Q: What does PBEsol give for TiTa2VC3 [R3m]?
A: The average volume per atom is 11.3 Å³/atom.

Task: estimate the SG4 result for barium selenide [No. 186].
Answer: average volume per atom 41.5 Å³/atom
Measurements on BaSe (Fm-3m) find a volume of 35.94 Å³/atom (diffraction).

Task: estimate the revTPSS result for La2Sn2O7 [Fd-3m] (-3% uniaxial strain along [001]).
Answer: average volume per atom 14.0 Å³/atom

Task: estimate the PBEsol result for alpha-PbO2-type tin dioxide (-3% biaxial strain in the (100) plane).
Answer: average volume per atom 11.7 Å³/atom
In the lab, unstrained SnO2 (P42/mnm) shows a volume of 11.91 Å³/atom (diffraction).

Q: What does PET-OMat-S (machine-learned potential) give for AlPd4 [No. 87]?
A: The average volume per atom is 15.0 Å³/atom.

Q: What does r2SCAN give for Cu2As2O7 [C2/m]?
A: The average volume per atom is 12.3 Å³/atom.
Experiment gives Cu2As2O7 (C2/c) a volume of 12.40 Å³/atom (293 K, diffraction).

Q: What does HSE06 give for ZnPb2CdO4 [No. 44] (at 5 GPa)?
A: The average volume per atom is 16.3 Å³/atom.

Q: What does PBEsol give for YLu5Ru4Ni2 [I4/mmm] (at 1.5 GPa)?
A: The average volume per atom is 17.5 Å³/atom.

Q: What does r2SCAN give for yttrium heptatantalate [No. 188] (+0.5% biaxial strain in the (0001) plane)?
A: The average volume per atom is 12.4 Å³/atom.

Task: estimate the r2SCAN result for Ca3In3Sn2VO14 [P321].
Answer: average volume per atom 14.3 Å³/atom

Task: estimate the r2SCAN result for SnCo4Sc5 [No. 123] (remark: doubtful: it relaxed to a cell whose proportions differ from the given one's by over 8%).
Answer: average volume per atom 17.0 Å³/atom

Task: estimate the PET-OMat-S (machine-learned potential) result for In2Ca [No. 194].
Answer: average volume per atom 27.8 Å³/atom

Q: What does LDA give for AlCr2 [No. 164] (spins parallel)?
A: The average volume per atom is 11.7 Å³/atom.

Task: estimate the PET-OMat-S (machine-learned potential) result for InGd3Mg2 [No. 65].
Answer: average volume per atom 27.8 Å³/atom

Q: What does rVV10 give for C8H6O4S2W [No. 2] (at 2 GPa)?
A: The average volume per atom is 11.7 Å³/atom.
Experimentally, C8H6O4S2W (P-1) at ambient pressure has a volume of 13.60 Å³/atom (100 K, diffraction).

Task: estimate the r2SCAN result for GaPtTiLi [No. 129].
Answer: average volume per atom 15.1 Å³/atom